Computed values

Calculations on trigonal Cd2 S2 Se1 Zn1 (No. 156) ((0001) biaxial strain, ε = +0.75%) with Stillinger-Weber (force field) yield a volume of 24.3 Å³/atom.
In the lab, Fe1 Pt1 (P4/mmm) shows a volume of 13.80 Å³/atom (diffraction). Calculations on cubic Fe1 Pt1 (No. 221) with PET-OMat-S (machine-learned potential) (remark: not the ground state) yield a volume of 14.2 Å³/atom.
With PET-OMAD-S (machine-learned potential), we obtain for Hf5CN4 (R-3m) (-1.2% biaxial strain in the (0001) plane) a volume of 11.4 Å³/atom.
Calculations on vacancy-ordered double perovskite Cs2TeI6 (under uniaxial strain of -1% in the [111] direction) with DFT (PBEsol) yield a volume of 43.2 Å³/atom.
Calculations on rhombohedral Al4 As6 Ga3 N1 (No. 160) with DFT (PBEsol) yield a volume of 21.0 Å³/atom.
Experiment gives LiBiF4 (I41/a) a volume of 13.25 Å³/atom (diffraction). Calculations on LiBiF4 (R-3m) with DFT (PBE) yield a volume of 14.3 Å³/atom.
With DFT (PBEsol), we obtain for rhombohedral Hg1 S1 Se1 Zn1 (No. 160) ((0001) biaxial strain, ε = -0.5%) a volume of 23.7 Å³/atom.
Calculations on MgCd2Te3 (P3m1) (+1.2% uniaxial strain along [11-20]) with MACE-MPA-0 (machine-learned potential) yield a volume of 36.2 Å³/atom.